Simulation summary

r2SCAN predicts that BaZnIn<sub>3</sub> (I4mm) has an a-axis length of 4.778 Å, a lattice constant c of 12.02 Å, a density ρ of 6.624 g/cm^3 and a mean NN distance of 2.933 Å.
r2SCAN predicts that Ga<sub>2</sub>AlP<sub>3</sub> (I-4m2) (ε<sub>biax</sub> = +0.75% in the (001) plane) has an a-axis length of 3.889 Å, a lattice constant c of 16.25 Å, a density ρ of 3.505 g/cm^3, a mean NN distance of 2.368 Å, a shortest bond length from P to its first coordination sphere of 2.368 Å and a longest P bond length in the first coordination shell of 2.372 Å.
HSE06 gives In<sub>2</sub>Ga<sub>2</sub>AsSbP<sub>2</sub> (Pm) an a-axis length of 6.816 Å, a cell parameter along the b axis of 4.171 Å, a lattice constant c of 7.218 Å, a density ρ of 5.080 g/cm^3, a mean NN distance of 2.466 Å and a β (conventional cell) of 90.17 °.
r2SCAN+rVV10 predicts that Pb<sub>3</sub>SnS<sub>4</sub> (Amm2) (ε<sub>biax</sub> = +0.8% in the (001) plane) has an a-axis length of 8.472 Å, a cell parameter along the b axis of 4.146 Å, a lattice constant c of 11.66 Å, a density ρ of 7.043 g/cm^3, a mean NN distance of 2.652 Å and a shortest bond length from Pb to its first coordination sphere of 2.666 Å.
r2SCAN gives RbCsAu<sub>4</sub>P<sub>2</sub> (I-4m2) an a-axis length of 6.105 Å, a lattice constant c of 14.14 Å, a density ρ of 6.731 g/cm^3, a mean NN distance of 2.710 Å and an Au–neighbour distance averaged over the 2 closest atoms of 2.335 Å.
r2SCAN gives Li<sub>2</sub>InGaTe<sub>4</sub> (I-4) an a-axis length of 6.432 Å, a lattice constant c of 12.27 Å, a density ρ of 4.639 g/cm^3 and a mean NN distance of 2.688 Å.
r2SCAN predicts that Hg2ZnSe3 (Cm) has an a-axis length of 7.332 Å, a cell parameter along the b axis of 4.238 Å, a lattice constant c of 10.49 Å, a density ρ of 7.168 g/cm^3, a mean NN distance of 2.561 Å and a Hg–neighbour distance averaged over the 4 closest atoms of 2.652 Å.
HSE06 predicts that Li<sub>2</sub>BiSbSe<sub>4</sub> (P2/m) has an a-axis length of 6.965 Å, a cell parameter along the b axis of 4.067 Å, a lattice constant c of 7.043 Å, a density ρ of 5.838 g/cm^3, a mean NN distance of 2.833 Å and a β (conventional cell) of 109.7 °.
r2SCAN predicts that BaPtNi (Imma) has an a-axis length of 5.496 Å, a cell parameter along the b axis of 5.614 Å, a lattice constant c of 7.628 Å, a density ρ of 11.04 g/cm^3, a mean NN distance of 2.876 Å and a Ba–neighbour distance averaged over the 16 closest atoms of 3.262 Å.
r2SCAN gives MgPt<sub>3</sub>O<sub>6</sub> (Cmmm) an a-axis length of 7.102 Å, a cell parameter along the b axis of 9.922 Å, a lattice constant c of 3.196 Å, a density ρ of 10.41 g/cm^3 and a mean NN distance of 2.017 Å.
HSE06+D3 predicts that GeF4 (I-43m) has an a-axis length of 5.476 Å, a density ρ of 3.006 g/cm^3, a mean NN distance of 1.690 Å, a shortest bond length from Ge to its first coordination sphere of 1.690 Å and a longest Ge bond length in the first coordination shell of 1.690 Å. Measurements on GeF4 (I-43m) find a = 5.485 Å (cubic, 213 K) and a density of 3.148 g/cm³ (solid).
r2SCAN gives Sc<sub>3</sub>InO (Pmmm) an a-axis length of 3.355 Å, a cell parameter along the b axis of 4.291 Å, a lattice constant c of 6.257 Å, a density ρ of 4.898 g/cm^3 and a mean NN distance of 2.388 Å.
r2SCAN gives TlBr2I (P63/mmc) an a-axis length of 5.250 Å, a lattice constant c of 16.64 Å, a density ρ of 4.105 g/cm^3 and a mean NN distance of 2.882 Å.
r2SCAN gives BeCN2 (I-4m2) (+4.5% biaxial strain in the (001) plane) an a-axis length of 3.105 Å, a lattice constant c of 8.446 Å, a density ρ of 2.000 g/cm^3, a mean NN distance of 1.366 Å, a shortest bond length from N to its first coordination sphere of 1.226 Å and a longest N bond length in the first coordination shell of 1.226 Å.
r2SCAN gives KScO<sub>2</sub> (R3m) an a-axis length of 3.210 Å, a lattice constant c of 18.57 Å, a density ρ of 3.489 g/cm^3 and a mean NN distance of 2.285 Å. When KScO2 (α-NaFeO2 type, R-3m) is measured, the density is 3.46 g/cm³ (powder).
r2SCAN predicts that Pt3RhCu2Al6 (I4mm) (+2% biaxial strain in the (001) plane) has an a-axis length of 4.421 Å, a lattice constant c of 17.19 Å, a density ρ of 9.655 g/cm^3, a mean NN distance of 2.614 Å, a shortest bond length from Rh to its first coordination sphere of 2.619 Å and a longest Rh bond length in the first coordination shell of 3.126 Å.
r2SCAN predicts that wurtzite ZnS (P63mc) (-1.2% uniaxial strain along [11-20]) has an a-axis length of 3.807 Å, a lattice constant c of 6.256 Å, a density ρ of 4.157 g/cm^3, a mean NN distance of 2.328 Å, a shortest bond length from S to its first coordination sphere of 2.328 Å and a longest S bond length in the first coordination shell of 2.333 Å. When unstrained ZnS (wurtzite 2H, P63mc) is measured, a = 3.81, c = 6.24 Å and the density is 4.09 g/cm³ (X-ray density).
r2SCAN gives TaW<sub>2</sub>N<sub>3</sub> (Cm) an a-axis length of 7.617 Å, a cell parameter along the b axis of 2.885 Å, a lattice constant c of 5.766 Å, a density ρ of 15.76 g/cm^3, a mean NN distance of 2.188 Å and a β (conventional cell) of 100.9 °.
HSE06+D3 gives As<sub>2</sub>Se<sub>3</sub> (P-3m1) an a-axis length of 3.736 Å, a lattice constant c of 9.610 Å, a density ρ of 5.527 g/cm^3, a mean NN distance of 2.632 Å, a shortest bond length from Se to its first coordination sphere of 2.596 Å and a longest Se bond length in the first coordination shell of 2.773 Å. Experimentally, As2Se3 (amorphous, glass) has a density of 4.64 g/cm³.
HSE06 gives ferruccite (NaBF4) (Cmcm) an a-axis length of 6.883 Å, a cell parameter along the b axis of 6.250 Å, a lattice constant c of 6.865 Å, a density ρ of 2.469 g/cm^3 and a mean NN distance of 1.552 Å. Measurements on it find a = 6.842, b = 6.272, c = 6.795 Å (293 K, synchrotron powder XRD, on the paper's own axes) and a density of 2.47 g/cm³ (orthorhombic, 293 K).
r2SCAN gives BeZnTe<sub>2</sub> (R3m) (ε<sub>biax</sub> = +2.4% in the (0001) plane) an a-axis length of 4.266 Å, a lattice constant c of 20.23 Å, a density ρ of 5.152 g/cm^3, a mean NN distance of 2.522 Å, a shortest bond length from Te to its first coordination sphere of 2.443 Å and a longest Te bond length in the first coordination shell of 2.639 Å.
r2SCAN predicts that YCuIn (P-62m) has an a-axis length of 7.428 Å, a lattice constant c of 3.944 Å, a density ρ of 7.066 g/cm^3, a mean NN distance of 2.834 Å and a Cu–neighbour distance averaged over the 9 closest atoms of 2.899 Å.
r2SCAN predicts that MgCd4Se2Te3 (I-4m2) has an a-axis length of 4.515 Å, a lattice constant c of 31.36 Å, a density ρ of 5.272 g/cm^3 and a mean NN distance of 2.730 Å.
r2SCAN+D3(BJ) gives 2H-WS2 (P63/mmc) (at 2 GPa) an a-axis length of 3.153 Å, a lattice constant c of 12.08 Å, a density ρ of 7.918 g/cm^3, a mean NN distance of 2.399 Å, a shortest bond length from W to its first coordination sphere of 2.399 Å and a longest W bond length in the first coordination shell of 2.399 Å. As measured, WS2 (hexagonal P63/mmc) at ambient pressure has a = 3.164, c = 12.35 Å. As measured, WS2 (hexagonal, P63/mmc) at ambient pressure has a density of 7.6 g/cm³ (298 K).
r2SCAN predicts that In<sub>4</sub>N<sub>3</sub>Sb (Pm) has an a-axis length of 6.233 Å, a cell parameter along the b axis of 3.688 Å, a lattice constant c of 6.756 Å, a density ρ of 6.664 g/cm^3, a mean NN distance of 2.250 Å and a β (conventional cell) of 91.23 °.
r2SCAN predicts that Al<sub>6</sub>P<sub>2</sub>AsSb<sub>3</sub> (P3m1) (ε<sub>biax</sub> = -3% in the (11-20) plane) has an a-axis length of 4.060 Å, a lattice constant c of 19.86 Å, a density ρ of 3.792 g/cm^3, a mean NN distance of 2.447 Å, a shortest bond length from As to its first coordination sphere of 2.426 Å and a longest As bond length in the first coordination shell of 2.490 Å.
r2SCAN predicts that TaIrAl (P-62m) has an a-axis length of 7.431 Å, a lattice constant c of 2.922 Å, a density ρ of 14.27 g/cm^3 and a mean NN distance of 2.664 Å.
r2SCAN predicts that ZnAl<sub>2</sub>SnAs<sub>4</sub> (I-42m) has an a-axis length of 5.773 Å, a lattice constant c of 11.54 Å, a density ρ of 4.645 g/cm^3 and a mean NN distance of 2.479 Å.
r2SCAN gives Ti<sub>2</sub>ZnSn (I4/mmm) an a-axis length of 4.054 Å, a lattice constant c of 8.282 Å, a density ρ of 6.826 g/cm^3 and a mean NN distance of 2.867 Å.
r2SCAN predicts that MgHfCu4 (F-43m) has an a-axis length of 6.972 Å, a density ρ of 8.957 g/cm^3 and a mean NN distance of 2.603 Å.
r2SCAN gives K<sub>2</sub>CdTiO<sub>4</sub> (I-4) an a-axis length of 5.907 Å, a lattice constant c of 7.943 Å, a density ρ of 3.625 g/cm^3 and a mean NN distance of 2.094 Å.
PBEsol predicts that WC-type NbN has an a-axis length of 2.935 Å, a lattice constant c of 2.857 Å, a density ρ of 8.331 g/cm^3, a mean NN distance of 2.216 Å and a Nb–neighbour distance averaged over the 6 closest atoms of 2.216 Å. In experiments on it, a = 2.95 Å (WC type, Nb-rich limit of homogeneity range). In experiments on NbN (hexagonal), the density is 8.43 g/cm³.